Task: estimate the GGA-PBE result for cubic Li<sub>2</sub>PdRh [Fm-3m, cubic].
Answer: V/N 12.9 Å3/atom

Q: What does GGA-PBE give for orthorhombic CaLiN [Pnma, orthorhombic]?
A: The E<sub>f</sub> is -0.65 eV per atom.
Measurements on it find a formation enthalpy of -217 kJ/mol (powder, high-temperature oxide melt drop solution calorimetry).

Task: estimate the r2SCAN+U result for rhombohedral F<sub>6</sub>NaNiV [R3, rhombohedral].
Answer: E<sub>f</sub> -2.85 eV per atom

Task: estimate the r²SCAN result for tetragonal AgCs<sub>2</sub>LiTe<sub>4</sub> [I-4m2, tetragonal].
Answer: E<sub>f</sub> -0.79 eV per atom

Q: What does r²SCAN give for rhombohedral Fe<sub>3</sub>La<sub>3</sub>Mn<sub>2</sub>O<sub>12</sub> [R3, rhombohedral] (remark: the magnetic order is undecided)?
A: The magnetic moment is 0.15 μ_B/atom.

Task: estimate the r2SCAN+rVV10 result for K2C7N10 [P1].
Answer: bulk modulus B 42 GPa

Task: estimate the r²SCAN result for cubic AlCoMnPt [F-43m, cubic].
Answer: ρ<sub>calc</sub> 10.54 g/cc, signed distance to the hull of all other phases (positive above) -63 meV atom⁻¹, energy of cohesion 5.02 eV per atom and DOS at the Fermi level 0.21 per eV per atom

Q: What does BEEF-vdW against the same mixture give for monoclinic Ga<sub>2</sub>HfO<sub>4</sub> [P2/m, monoclinic] (compare: mixture)?
A: The reaction energy for formation from competing phases with the BEEF-vdW functional is -7 meV atom⁻¹.

Task: estimate the r²SCAN result for trigonal F<sub>2</sub>KN<sub>3</sub>P<sub>2</sub> [P31m, trigonal].
Answer: ρ<sub>calc</sub> 2.77 g/cc, signed distance to the hull of all other phases (positive above) -26 meV atom⁻¹ and energy of cohesion 4.48 eV per atom

Task: estimate the r²SCAN result for trigonal H<sub>3</sub>Mo<sub>4</sub> [P3m1, trigonal].
Answer: ρ<sub>calc</sub> 9.42 g/cc, signed distance to the hull of all other phases (positive above) 108 meV atom⁻¹, energy of cohesion 4.11 eV per atom and DOS at the Fermi level 0.62 per eV per atom

Q: What does GGA-PBE give for tetragonal Na<sub>4</sub>O<sub>5</sub>W [I4, tetragonal]?
A: The V/N is 13.2 Å3/atom.

Task: estimate the r2SCAN+rVV10 result for trigonal stannous selenide [P3m1, trigonal].
Answer: E<sub>exfol</sub> 18.0 meV Å⁻²